crystal; space group; case; observed; method; remark; result
TlNiCl3; Pnma; -; -; r²SCAN+U+rVV10; -; formation energy -1.1 eV/atom
LiMgAgC4; C2; -; -; r2SCAN; -; "density 2.98 g/cm³; cohesive energy 4.85 eV/atom"
KNi2S2; I4/mmm; -; volume = 18.44 Å³/atom (diffraction); PBE; -; volume 18 Å³/atom
KIrO3; Fd-3m; -; -; PBE; -; net magnetic moment 0.1 μB/atom
BeFe2SCl4; I4_1/amd; -; -; r²SCAN+U; -; net magnetic moment 0.0 μB/atom
MnPdF6; Fm-3m; -; -; HSE06; -; calculated band gap 3.1 eV
MnAu3; Pmmn; -; -; r2SCAN; -; formation energy -0.2 eV/atom
Cs2MnTe3O12; R-3m; -; -; r2SCAN; -; net magnetic moment 0.0 μB/atom
Hf9Re4Be; P6_3/mmc; -; -; r2SCAN; -; "density 14.66 g/cm³; energy above competing phases -44 meV/atom; cohesive energy 6.82 eV/atom; states at Fermi level 0.61 per eV per atom"
full-Heusler Co2FeGe; -; transition: Curie; Curie temperature = 981 K (L2_1); r²SCAN linear response, Monte Carlo; -; Curie temperature by linear response 1519 K
RuSe2; Pa-3; -; formation enthalpy = -170.55 kJ/mol; r2SCAN; -; formation energy -0.5 eV/atom
MoBe3; R-3m; -; -; PBE; -; bulk modulus 164 GPa
KYTi2Te6; P-31m; -; -; r²SCAN+rVV10; -; bulk modulus 19 GPa
kieserite-type MgSeO4·H2O; C2/c; -; -; r2SCAN; -; "shear modulus 28 GPa; Young's modulus 72 GPa"
Heusler DyPd2In; -; -; -; PBE; 4f levels left out; calculated band gap 0.0 eV
Lu2Hf2O7 (lutetium hafnate); P1; -; -; r2SCAN; -; net magnetic moment 0.0 μB/atom
ScAl4CON3; R3m; -; -; r2SCAN; -; volume 11 Å³/atom
LiVO2; P6_3mc; -; -; r²SCAN+U; -; "largest atomic moment 1.47 μB; magnetisation 0.00 T; lead of parallel spins over the best other order -39 meV per magnetic atom"
Na2CrN2; I212121; -; -; r²SCAN+rVV10; -; net magnetic moment 0.4 μB/atom
LiScSi; P-62m; -; -; PBE; -; "density 2.60 g/cm³; energy above competing phases -12 meV/atom; cohesive energy 4.00 eV/atom; states at Fermi level 0.12 per eV per atom"
K2CuIO6; P-3m1; -; -; r2SCAN; -; calculated band gap 1.3 eV
Bi; C2/c; -; Bi (phase not stated): band gap = 0.8 eV (monolayer, planar honeycomb bonded to SiC(0001), topologically nontrivial gap); r²SCAN+rVV10; -; calculated band gap 0.0 eV
K4CaU3O12; Im-3m; -; -; r2SCAN; -; calculated band gap 2.4 eV
NiPtAl; P-3m1; -; -; PBE; -; formation energy -0.7 eV/atom
NaCa4SnSi2; I4/mcm; -; -; r2SCAN; -; "density 2.62 g/cm³; energy above competing phases 34 meV/atom; cohesive energy 3.31 eV/atom; states at Fermi level 0.66 per eV per atom"
La4CoO8; Cmmm; -; -; r²SCAN+U; -; formation energy -3.1 eV/atom
HfMn3Rh3Pd; R-3m; -; -; r2SCAN; -; "largest atomic moment 4.06 μB; magnetisation 1.35 T; size of the spin polarisation at Fermi level 19 %; lead of parallel spins over the best other order 22 meV per magnetic atom"
YbPtF6; R-3; -; -; HSE06; -; calculated band gap 2.6 eV
Li3MoCl6; Cm; -; -; r2SCAN; -; net magnetic moment 0.0 μB/atom
Co4Sb2O7; P3m1; element: Co; -; PBEsol+U+V (U and V by linear response); -; band gap by PBEsol+U+V 2.59 eV
La3HgN; Pm-3m; -; -; r2SCAN; -; net magnetic moment 0.0 μB/atom
TaOs3; Pm-3m; -; -; r2SCAN; -; volume 15 Å³/atom